Calculated properties

Calculations on orthorhombic Ga5P3Se2S [Pmm2] with DFT (r2SCAN) yield a distance to the next valence band of 0.23 eV.

Calculations on cubic intermetallic TaNi4Ag [F-43m] with DFT (r2SCAN) yield a mean Bader charge (Ta) of 1.45 e, a mean Bader charge (Ni) of -0.30 e and a mean Bader charge (Ag) of -0.24 e.

With r2SCAN+rVV10, we obtain for monoclinic C5H11NO2S [P2_1] a volume of 8.7 Å³ per atom. As measured, it has a volume of 9.02 Å³/atom (diffraction).

Calculations on hexagonal SiC [P6_3mc] with DFT (r2SCAN) yield a bulk over shear modulus of 1.12, a longitudinal sound speed of 12.4 km/s, a transverse sound speed of 7.93 km/s, a mean sound speed of 8.72 km/s, a Debye temperature of 1191 K and a minimum lattice thermal conductivity of 3.3 W/(m K). Measurements on SiC (3C, F-43m) find a Debye temperature of 1200 K (quoted as acoustic-phonon Debye temperature, approximate). Measurements on SiC (phase not stated) find a longitudinal speed of sound of 13.06 km/s (approximate) and a transverse speed of sound of 7.3 km/s.